With r²SCAN, we obtain for trigonal Co7Ir3 in P3m1 (at p = 2.5 GPa) a lattice constant a of 2.615 Å, a lattice constant c of 20.30 Å, a density of 13.66 g/cm³, a mean distance to the nearest neighbour of 2.482 Å, a shortest distance from Co to its first shell of neighbours of 2.412 Å and a longest distance from Co to its first shell of neighbours of 2.616 Å.
Calculations on a 2D sheet of Br3Cr (strained +0.5% along both in-plane axes) with GGA-PBE yield a mean distance to the nearest neighbour of 2.524 Å, a height between the outermost atoms of 2.872 Å, a shortest distance from Cr to its first shell of neighbours of 2.524 Å and a longest distance from Cr to its first shell of neighbours of 2.524 Å.
Calculations on tetragonal BaO2Pb in P4/mmm with r²SCAN yield an electron effective mass of 0.21 electron masses.
With WC, we obtain for InSc3O6 in Cm (on the lattice of InGa3O6) a calculated band gap of 3.68 eV.
With PET-OMAD-S (machine-learned potential), we obtain for rhombohedral B4MoW in R-3m an elastic constant C44 of 217.0 GPa.
With GGA-PBEsol, we obtain for orthorhombic CdO3Zn2 in Imm2 (under biaxial strain of +1.5% in the (001) plane) a lowest optical phonon at the zone centre (negative if imaginary) of 80.14 cm⁻¹.
With r²SCAN+D3(BJ), we obtain for monoclinic MgO6Sn5 in Pm (at p = 2.5 GPa) a calculated band gap of 0.89 eV.
Calculations on PbOS in P4/nmm with LDA yield a volume of 16.6 Å³ per atom.
Calculations on monoclinic Co2GeSi in P2_1 ([001], [010] shear strain component = +3%) with GGA-PBEsol yield an energy relative to the unstrained cell of 3.502 meV/atom and a shear stress of 3.333 GPa.
With r²SCAN, we obtain for monoclinic CN2Ta2Ti in Pm a formation energy of -1.05 eV per atom.
With GGA-PBE, we obtain for WN in P63mc (at 8 GPa) a volume of 11.6 Å³ per atom. Measurements on WN (P-6m2) at ambient pressure find a volume of 10.23 Å³/atom (diffraction).
Calculations on monoclinic Bi2NbO8Ta in Pm with PET-OMAD-S (machine-learned potential) yield a volume of 13.9 Å³ per atom.
With GW (G₀W₀@PBE), we obtain for InAlN2 in P3m1 (-1% biaxial strain in the (0001) plane) a calculated smallest direct gap of 1.677 eV. As measured, Al0.5In0.5N (alloy, wurtzite, P63mc) has an optical gap of 2.56 eV (film, sputtered on sapphire, degenerate n-type 10^20-10^21 cm-3, Burstein-Moss shifted).
Calculations on tetragonal O3PbSn in P4mm with GGA-PBEsol yield a volume of 13.8 Å³ per atom. In experiments on O3PbSn (Fd-3m), the volume is 15.39 Å³/atom (diffraction).
With GGA-PBE, we obtain for rhombohedral CdPb3SSe3 in R3m a calculated band gap of 0.43 eV.
With rVV10, we obtain for trigonal Ge2Sc2Te5 in P-3m1 (+2% [1-100] uniaxial strain) a hole mass (harmonic mean over directions) of 0.676 m_e, an energy relative to the unstrained cell of 2.277 meV/atom and a uniaxial stress, positive in tension of 1.220 GPa.